{"formula": "SrCaMo2O8", "sg": "I-4, tetragonal", "xc": "evGW0@r²SCAN", "theoretical bandgap [eV]": 6.1}
{"formula": "hexagonal LiO", "sg": "P6_3/mmc, hexagonal", "xc": "HSE06", "theoretical bandgap [eV]": 4.4, "experimental value": "optical gap 3.0 eV (powder, 295 K, UV/Vis diffuse reflectance)"}
{"formula": "TaWAu8", "sg": "Cmmm, orthorhombic", "xc": "PBEsol", "theoretical bandgap [eV]": 0.0}
{"formula": "SnGe3", "sg": "R-3m, rhombohedral", "case": "uniaxial strain ∥ [11-20]: +3%, transverse dimensions constant", "xc": "HSE06", "theoretical bandgap [eV]": 0.0}
{"formula": "Be2Si2PAs3", "sg": "C2, monoclinic", "xc": "r²SCAN-L", "theoretical bandgap [eV]": 1.2}
{"formula": "Hg5Se3Te2", "sg": "R3m, rhombohedral", "case": "constrained to the Cd5Se3Te2 lattice", "xc": "PBEsol", "theoretical bandgap [eV]": 0.0}
{"formula": "Ta2W4Mo", "sg": "R-3m, rhombohedral", "case": "-0.8% strain applied along the [0001] axis", "xc": "BEEF-vdW", "theoretical bandgap [eV]": 0.0}
{"formula": "WAl", "sg": "P4/nmm, tetragonal", "xc": "MS1", "theoretical bandgap [eV]": 0.0}
{"formula": "Y6WO12", "sg": "R-3, rhombohedral", "case": "+2.4% strain applied along the [0001] axis", "xc": "HSE06", "theoretical bandgap [eV]": 4.7}
{"formula": "Al3Ga2As5", "sg": "Imm2, orthorhombic", "xc": "PBEsol", "theoretical bandgap [eV]": 1.2}
{"formula": "SrGe2I6", "sg": "C2/m", "xc": "DD-RSH-CAM", "theoretical bandgap [eV]": 3.4}
{"formula": "wurtzite ZnTe", "sg": "P63mc", "case": "-0.75% uniaxial strain along [11-20]", "xc": "LDA", "theoretical bandgap [eV]": 1.3, "experimental value": "ZnTe (P63mc): band gap 2.3 eV (nanostructure, micro-photoluminescence of single nanowires at room temperature)"}
{"formula": "RbCsCd2As2", "sg": "P-3m1, trigonal", "xc": "HSE06", "theoretical bandgap [eV]": 0.4}
{"formula": "CsKIn2Pb2", "sg": "P4mm", "case": "+3.38% shear strain between [100] and [001]", "xc": "WC", "theoretical bandgap [eV]": 0.0}
{"formula": "Ti2WPd", "sg": "P4/mmm", "xc": "N12", "theoretical bandgap [eV]": 0.0}
{"formula": "CsKBr2", "sg": "R-3m, rhombohedral", "case": "pressure: 2 GPa", "xc": "HSE12", "theoretical bandgap [eV]": 6.1}
{"formula": "zincblende MgSe", "xc": "evGW0@PBEsol", "theoretical bandgap [eV]": 4.2, "experimental value": "band gap 4.05 eV (zinc blende, 300 K)"}
{"formula": "Ca3ZnO4", "sg": "Cmmm, orthorhombic", "case": "-2.4% strain applied along the [001] axis", "xc": "r²SCAN+D3(BJ)-ATM", "theoretical bandgap [eV]": 3.7}
{"formula": "GeAs4STe6", "sg": "P-3m1, trigonal", "xc": "r²SCAN", "theoretical bandgap [eV]": 0.4}
{"formula": "NbPtAl2", "sg": "P4/mmm, tetragonal", "case": "+1.5% strain applied along the [001] axis", "xc": "MN15-L", "theoretical bandgap [eV]": 0.0}
{"formula": "NaFe2BiO6", "sg": "R3, rhombohedral", "xc": "HSE06", "theoretical bandgap [eV]": 1.0}
{"formula": "NiPt", "sg": "P4/mmm, tetragonal", "case": "constrained to the RuPt lattice", "xc": "v2-sregTM", "theoretical bandgap [eV]": 0.0, "experimental value": "unstrained Pt0.5Ni0.5 (alloy, disordered fcc, Fm-3m): band gap 0 eV (a metal, no gap)"}
{"formula": "La3LuCu4O4", "sg": "I4mm, tetragonal", "xc": "optPBE-vdW", "theoretical bandgap [eV]": 0.0}
{"formula": "Os3As2", "sg": "P-3m1, trigonal", "xc": "PBEsol+SOC", "theoretical bandgap [eV]": 0.0}